First-principles data

Q: What does HSEsol give for a sheet of Al3B5N5P3 (space group Cm) (1 layer)?
A: The computed smallest direct gap is 2.933 eV and the hole mass (harmonic mean over directions) is 0.307 m_e.

Task: estimate the optB88-vdW result for a LiInS2(100) slab (space group Pna21) (film thickness 13.8 Å).
Answer: computed smallest direct gap 1.690 eV
Measurements on bulk LiInS2 (orthorhombic wurtzite-type (beta-NaFeO2 type), Pna21) find a band gap of 3.57 eV (single crystal, 300 K, optical absorption edge).

Q: What does HSE06 give for a SrCuBi(11-20) slab (space group R3m) (film thickness 6.9 Å)?
A: The computed smallest direct gap is 0.393 eV.

Task: estimate the HSE06 result for the (100) surface of FeSbSe (space group P21/c) (11.3 Å film).
Answer: computed smallest direct gap 1.040 eV

Q: What does HSE06 give for a NbGaF6(001) slab (space group Fm-3m) (film thickness 9.0 Å)?
A: The computed smallest direct gap is 4.347 eV.

Q: What does PBEsol give for a SnGe4Si(100) slab (space group I-4m2) (8.2 Å thick hydrogen-passivated film)?
A: The computed smallest direct gap is 0.735 eV.

Q: What does HSE06 give for the (10-10) surface of Rb2LiRhBr6 (space group P-3m1) (6.3 Å film)?
A: The computed smallest direct gap is 3.107 eV.

Q: What does r2SCAN give for AgHg2BSe4 (space group I-4) (remark: doubtful: the gap is so narrow that the bands may be crossed or inverted)?
A: The computed smallest direct gap is 0.096 eV.

Task: estimate the mBEEF result for Ga2Al2NP3 (space group R3m).
Answer: computed smallest direct gap 0.564 eV

Q: What does HSE06@PBE give for a MgInBr3(001) slab (space group Pnma) (film thickness 22.7 Å)?
A: The computed smallest direct gap is 2.957 eV.

Q: What does HISS give for a CdHg2Se2Te(100) slab (space group Cmc21) (film thickness 13.2 Å)?
A: The computed smallest direct gap is 1.682 eV.

Task: estimate the LDA result for a freestanding sheet of GaSF (space group Pnnm) (3 ML).
Answer: computed smallest direct gap 3.280 eV

Q: What does HSE06+D3 give for a sheet of HfTe5 (space group Cm) (3 layers)?
A: The computed smallest direct gap is 0.774 eV.
Experiment gives bulk HfTe5 (Cmcm) a band gap of 0.01 eV (single crystal, 4.2 K, magneto-infrared Landau level spectroscopy).

Q: What does HSE06 give for a Ba2BiNbO6(010) slab (space group C2/m) (film thickness 6.0 Å)?
A: The computed smallest direct gap is 4.334 eV.
In experiments on Ba2BiNbO6 (double perovskite, R-3), the smallest direct gap is 3.24 eV (film, UV-vis transmission and reflection).

Q: What does r2SCAN give for HgZn2SSe2 (space group Imm2)?
A: The computed smallest direct gap is 0.852 eV.

Q: What does r2SCAN give for an In2Ga3P4As(010) slab (space group Cm) (film thickness 8.0 Å)?
A: The computed smallest direct gap is 1.666 eV.

Q: What does rVV10 give for a freestanding sheet of BaPb2C2O6F2 (space group R-3m) (2 ML)?
A: The computed smallest direct gap is 3.715 eV.

Q: What does HSE06+D3 give for BiNO4 (space group Aem2)?
A: The computed smallest direct gap is 4.418 eV.

Q: What does HISS give for a BaAg2SiSe2Te2(110) slab (space group Fmm2) (film thickness 3.6 Å)?
A: The computed smallest direct gap is 2.847 eV.

Task: estimate the HISS result for Sn5S6Se4 (space group C2/m).
Answer: computed smallest direct gap 2.040 eV
As measured, SnS1.2Se0.8 (alloy, P-3m1) has an optical gap of 1.71 eV (300 K, piezoreflectance).

Task: estimate the HSE06 result for a CaCuSb(11-20) slab (space group P63/mmc) (film thickness 4.4 Å).
Answer: computed smallest direct gap 1.617 eV

Task: estimate the PBEsol result for SrSnS2 (space group Pmn21).
Answer: computed smallest direct gap 0.593 eV

Q: What does HSE06 give for the (100) surface of KPbF2Br (space group Cmcm) (11.9 Å film)?
A: The computed smallest direct gap is 5.021 eV.

Task: estimate the HSE06 result for Cd2HgO3 (space group Imm2).
Answer: computed smallest direct gap 0.326 eV and hole mass (harmonic mean over directions) 0.193 m_e

Task: estimate the r2SCAN result for the (11-20) surface of PbHfO3 (space group R-3) (8.5 Å film).
Answer: computed smallest direct gap 3.863 eV
Experiment gives bulk PbHfO3 (perovskite, Pbam) a band gap of 3.4 eV (optical measurement).

Task: estimate the HSE06 result for a GaAlNAs(110) slab (space group Pmn21) (film thickness 12.6 Å).
Answer: computed smallest direct gap 0.812 eV

Q: What does HSE06 give for a Mg6SSe5(010) slab (space group C2/m) (film thickness 17.2 Å)?
A: The computed smallest direct gap is 2.055 eV.

Task: estimate the HISS result for a slab model of the (100) surface of PdF4 (thickness ~12 Å, Br replacing the outermost F atoms).
Answer: computed smallest direct gap 1.454 eV

Q: What does HSE06 give for the (11-20) surface of CaZrP2 (space group R3m) (5.7 Å film)?
A: The computed smallest direct gap is 0.495 eV.

Task: estimate the MS-B86bl result for a HgZnTe2(110) slab (space group I-42d) (film thickness 8.9 Å).
Answer: computed smallest direct gap 1.216 eV

Q: What does HSE06 give for a Ca3VN3(001) slab (space group Cmcm) (film thickness 5.0 Å)?
A: The computed smallest direct gap is 1.646 eV.

Task: estimate the LDA result for a freestanding sheet of PbSnSe2 (space group R3m) (1-layer).
Answer: computed smallest direct gap 0.953 eV